First-principles data

PBEsol+DMFT predicts that a film, in (0001) orientation, of Pt₂Au (thickness ≈ 14 Å, indexed as {111} in the underlying cubic cell, Pd substituted for the outermost Pt) has a largest long-lived d-shell local moment in the paramagnetic state of 0.054 μ_B, a largest instantaneous d-shell magnetic moment of 0.610 μ_B and a mass enhancement factor of 1.036. r²SCAN gives the (100) surface of CoCu2Al4 [C2/m] (12.5 Å film) a workfunction of 4.19 eV. rev-vdW-DF2 predicts that a neutral Pd monovacancy (site 2 of 4) in Sr₂Pd₃AsP₂ [Immm] (32-atom supercell, elemental reference states) (remark: doubtful: it includes the strain energy of another functional's geometry) has a formation enthalpy of 0.98 eV. r²SCAN predicts that the (100) surface of Ga3N2P [Imm2] (10.2 Å film) has a surface energy σ of 1.03 J m⁻². HSE gives CaTi₂Ga₄ [I4/mmm] a cell volume per atom of 17.9 Å³ per atom. r2SCAN+D3(BJ) gives MoVTe₄ [Cm] an average layer spacing d_avg of 6.617 Å. GGA-PBEsol predicts that the (110) surface of ScFeIrRh [F-43m] (8.7 Å film) has a surface energy σ of 1.87 J m⁻². GGA-PBEsol predicts that a neutral Ga monovacancy (next to 6 Cu) in Hf₂NiCu₃Ga₂ [P3m1] (simulation box of 32 atoms) has a density of states within about 0.4 eV of the Fermi energy of 0.492 states/eV per atom. r²SCAN predicts that a substitutional Zr impurity at the Al site (13-fold site) in Fe₃Al₂Si₃ [P1̄] (1 in every 8 substituted) (remark: doubtful) has a substitutional energy of 1.29 eV. rev-vdW-DF2 predicts that VRuCoGa (110) [P4mm] (film 6.3 angstroms in thickness) has a magnetization M of 0.00 μB per atom. GGA-PBEsol predicts that Co₂Pt₅Ni₃ (100) [C2/m] (film 8.1 angstroms in thickness) has a workfunction of 4.94 eV. r²SCAN predicts that BaMgBiH (100) [P4/nmm] (film 9.4 angstroms in thickness) has an electron affinity (EA) of 2.05 eV. GW (G0W0 from r2SCAN) gives Li₂O [P4₂/mnm] a calculated Eg (direct) of 5.726 eV. PET-OMAD-S (machine-learned potential) predicts that a neutral Zn monovacancy (site 1 of 3) in Zr₄NbZn₅ [P4/mmm] (40-atom supercell, elemental reference states) has a formation enthalpy of 1.69 eV. DFT-LDA gives a sheet of ZrSn2S6 [P-31m] (2 layers) a calculated Eg (direct) of 0.785 eV. r2SCAN+D3(BJ)+SOC gives a two-dimensional structure of HgTeCl [P1̄] (number of layers: 1) an electron affinity (EA) of 4.04 eV. optB86b-vdW gives the neutral Zr self-interstitial in ZrTaV₂Ge₂ [P4mm] (simulation box of 24 atoms) a density of states within about 0.4 eV of the Fermi energy of 0.621 states/eV per atom. r2SCAN+SOC predicts that a substitutional Bi impurity at the Nb site (site 2 of 2) in NbSe₂ [P6₃/mmc] (1 in every 12 substituted) (remark: doubtful: it includes the strain energy of another functional's geometry) has a substitutional energy of 3.88 eV. r2SCAN+rVV10 predicts that a sheet of 2H-WS2 [P63/mmc] (2 layers) has an electron affinity (EA) of 3.95 eV. In experiments on WS2 (R3m), the electron affinity is 3.62 eV (film, 1 layer, inverse photoemission with UPS). HISS gives KO (110) [Cmce] (film 9.6 angstroms in thickness) an electron affinity (EA) of 0.63 eV. r²SCAN predicts that Ca₄GaP [P4/mmm] has a density of states within about 0.4 eV of the Fermi energy of 0.406 states/eV per atom. GGA-PBEsol predicts that ScAgHfS₄ [Imma] has a cell volume per atom of 21.1 Å³ per atom. HSE gives ordered In₀.₆Al₀.₄P₀.₆As₀.₄ [Imm2] a calculated width of the largest electronic gap close to EF of 1.587 eV and a calculated ε(lowest unoccupied) − ε(highest occupied) of 1.587 eV. r2SCAN+D4 predicts that the (11-20) surface of GaAl2B2As5 [R3m] (5.6 Å film) has a surface energy σ of 0.84 J m⁻². GGA-PBEsol predicts that SrZnGa₂ (001) [Cmcm] (film 6.7 angstroms in thickness) (remark: doubtful) has a density of states within about 0.2 eV of the Fermi energy of 0.402 states/eV per atom. r²SCAN predicts that a neutral He interstitial defect in La₂Zn₅Al₃ [P4̄m2] (simulation box of 30 atoms) has a max. displacement of host atoms of 0.286 Å. MACE-MPA-0 (machine-learned potential) gives TiVMo₂N₄ [P3m1] a cell volume per atom of 9.7 Å³ per atom. AM05 gives Ag substituting for Mg (site 1 of 2) in Mg3Cd3Zn2S8 [P-4] (1 in 6) (remark: doubtful: it includes the strain energy of another functional's geometry) a substitutional energy of 3.40 eV. PET-OMat-S (machine-learned potential) predicts that Pb₄CdS₅ [I4/m] has a G_VRH of 23.17 GPa, a VRH Young's modulus of 60.76 GPa, a single-crystal elastic constant C11 of 96.44 GPa, a single-crystal elastic constant C12 of 45.19 GPa, a single-crystal elastic constant C13 of 20.46 GPa and a single-crystal elastic constant C33 of 117.1 GPa. BEEF-vdW gives Cl substituting for S (site 2 of 3) in Zn8S3Se5 [R3m] (1 in 9) a calculated width of the largest electronic gap close to EF of 1.153 eV and a calculated ε(lowest unoccupied) − ε(highest occupied) of 0.000 eV. HSE predicts that Ag₃Te (100) [I4/mmm] (film 6.4 angstroms in thickness) (remark: doubtful: it includes the strain energy of another functional's geometry) has a surface energy σ of 0.49 J m⁻². TM gives GaAl₂B₂P₄N [Imm2] (remark: doubtful: it includes the strain energy of another functional's geometry) a ΔH_mix relative to GaAl₂B₂N₅ (Imm2) and GaAl₂B₂P₅ (Imm2) of 129.1 meV atom⁻¹.